DFT results

formula & symmetry & case & measured & method & remark & result \\
\hline
Mn3AuN & P-4m2 & -3% biaxial strain in the (110) plane & - & r²SCAN & - & calculated band gap 0.00 eV \\
Pd-Li-Cu compound Pd$_{7}$LiCu$_{4}$ & Pmm2 & - & - & HSE & - & near-Fermi-level density of states (DOS, window half-width ≈ 0.4 eV) 0.399 states/eV per atom \\
In$_{2}$B$_{2}$NAs$_{3}$ & Amm2 & at 3 GPa & - & HSEsol & doubtful & near-Fermi-level density of states (DOS, window half-width ≈ 0.2 eV) 0.266 states/eV per atom \\
ordered K$_{0.6}$Na$_{0.4}$Br & I4/mmm & - & - & MS0 & doubtful: it includes the strain energy of another functional's geometry & ΔE$_{f}$ -1.85 eV/atom \\
titanium zirconium bismuth phosphide (Ti$_{3}$ZrBi$_{2}$P$_{2}$) & P3m1 & P3m1 order with 27% unlike pairs & - & GGA-PBEsol & - & V/N 19.0 Å^3/atom \\
La-Co-Pd compound La$_{3}$Co$_{7}$Pd$_{2}$ & R$\bar{3}$m & - & - & GGA-PBEsol & - & net magnetic moment μ 0.59 Bohr magnetons per atom \\
GaBa$_{3}$O$_{4}$F & I4/mcm & - & - & GGA-PBEsol & - & CBM effective mass 0.39 mₑ \\
potassium manganese vanadium fluoride (KMnVF$_{6}$) & P312 & -3% biaxial strain in the (0001) plane & - & SCAN & - & net magnetic moment μ 0.78 Bohr magnetons per atom \\
W4Se5S3 & Cm & +0.75% uniaxial strain along [010] & - & rev-vdW-DF2 & - & V/N 19.8 Å^3/atom \\
Pt$_{2}$HfS$_{2}$Se$_{4}$ & P3m1 & -1.6% biaxial strain in the (0001) plane & - & HSE06+D3 & - & strain perpendicular to the (0001) plane 2.414 % \\
FeSbTe & P2$_{1}$/c & - & - & revTPSS & doubtful: it includes the strain energy of another functional's geometry & ΔE$_{f}$ -0.17 eV/atom \\
C$_{10}$H$_{12}$As$_{2}$O$_{8}$S$_{2}$ & P$\bar{1}$ & - & - & r2SCAN+D3(BJ) & - & volumetric mass density 2.215 g/cm3; average distance from each atom to its closest neighbor 1.209 Å; cell length a 6.692 Å; b 7.809 Å; unit cell dimension c 8.437 Å; mean distance between the As site and its first-shell neighbors 1.899 Å \\
B$_{5}$NPAs$_{3}$ & Imm2 & - & - & MACE-MPA-0 (machine-learned potential) & - & bulk modulus B$_{0}$ 154 GPa \\
V-Nb compound V$_{3}$Nb$_{5}$ & P4/mmm & - & - & MS2 & - & near-Fermi-level density of states (DOS, window half-width ≈ 0.2 eV) 1.686 states/eV per atom \\
zinc aluminum telluride (ZnAl$_{2}$Te$_{4}$) & P$\bar{4}$2m & - & - & r²SCAN & - & V/N 30.8 Å^3/atom \\
Ba2CaNbS6 & C2/m & - & - & optPBE-vdW & - & near-Fermi-level density of states (DOS, window half-width ≈ 0.2 eV) 0.815 states/eV per atom \\
GaAlSe3 & Cmc21 & - & - & DD-RSH-CAM & - & calculated minimum direct energy gap 2.089 eV \\
chromium cobalt carbide (Cr$_{2}$Co$_{2}$C) & R$\bar{3}$m & - & - & GGA-PBEsol & - & near-Fermi-level density of states (DOS, window half-width ≈ 0.2 eV) 1.261 states/eV per atom; electron spin polarization in an energy window around E$_{F}$ -16.42 %; largest local spin magnetic moment μ$_{spin}$ 1.335 μ_B \\
Zr$_{2}$Y$_{2}$O$_{7}$ pyrochlore & - & - & - & HSEsol & - & calculated minimum direct energy gap 4.421 eV \\
Al$_{2}$Zn$_{2}$N$_{2}$SO & Pm & - & - & r²SCAN & - & V/N 12.9 Å^3/atom \\
Ga$_{4}$NP$_{3}$ & P3m1 & - & - & EV93 & - & reflectivity R(λ = 589 nm) 27.89 %; index of refraction n for 589 nm light 3.225; absorption index k at 589 nm 0.200; index of refraction n for 193 nm light 1.816; absorption index k at 193 nm 2.769 \\
InZr$_{2}$N MAX phase & - & +0.8% biaxial strain in the (0001) plane & - & r²SCAN & - & V/N 17.6 Å^3/atom \\
CaB2O4 & I4/m & - & CaB2O4 (Pccn): volume = 10.35 Å³/atom (diffraction) & r2SCAN+D3(BJ) & - & V/N 9.6 Å^3/atom \\
LiHoO2 & R-3m & - & - & r2SCAN0 & - & net magnetic moment μ 1.00 Bohr magnetons per atom \\